Calculated properties

TPSS run on rhombohedral KLaO2 (space group R-3m, No. 166) finished: calculated bandgap energy = 4.04 eV
PBEsol run on tetragonal CSiGe2 (space group P-4m2, No. 115) (remark: without LO-TO splitting) finished: highest phonon wavenumber at q = 0 (without LO–TO splitting) = 570 cm^-1
rVV10 run on TlYS2 (space group R-3m) finished: calculated bandgap energy = 1.45 eV
AM05 run on Li2CGe (space group P63/mmc) finished: lowest optical-branch frequency at the BZ center (negative for an imaginary mode) = 31.79 cm^-1
LDA run on wurtzite MgTe (space group P63mc) finished: cell volume per atom = 32.3 Å³ per atom; vs expt.: volume = 33.00 Å³/atom (diffraction)
PW91 run on trigonal Pt2CuAl (space group P3m1, No. 156) finished: near-Fermi-level density of states (DOS, window half-width ≈ 0.2 eV) = 0.370 states/eV per atom, average v_F = 6.224 10⁵ m/s
PBEsol run on zinc-blende ZnTe, 2 GPa finished: elastic stiffness coefficient c44 = 33.51 GPa, isotropic Poisson ratio (VRH) = 0.319, isotropic aggregate V_P = 3.951 km/s, transverse elastic wave velocity in the polycrystal = 2.037 km/s, θ_D from the mean sound velocity = 226.4 K; vs expt.: ZnTe (F-43m) at ambient pressure: Poisson's ratio = 0.31, longitudinal speed of sound = 3.8 km/s (298 K), Debye temperature = 225.3 K (from elastic constants, ultrasonic elastic constants at low temperature); ZnTe (cubic, F-43m) at ambient pressure: C44 = 30.8 GPa
PBE run on trigonal Pd2AuInSn (space group P3m1, No. 156) (remark: doubtful: it includes the strain energy of another functional's geometry) finished: enthalpy of formation = -0.34 eV/atom